Crystal & Space group & Functional & Result & observed \\
\hline
Pb2SnSSe2 & Imm2 & PET-OMat-S (machine-learned potential) & lowest ω_opt(Γ) (< 0 if imaginary) -34.43 cm-1 & - \\
delta′-Ti2N & I41/amd & RPA@r2SCAN & heat of formation -1.29 eV per atom & Ti2N (P42/mnm): formation enthalpy = -397.4 kJ/mol (handbook value quoted as experimental) \\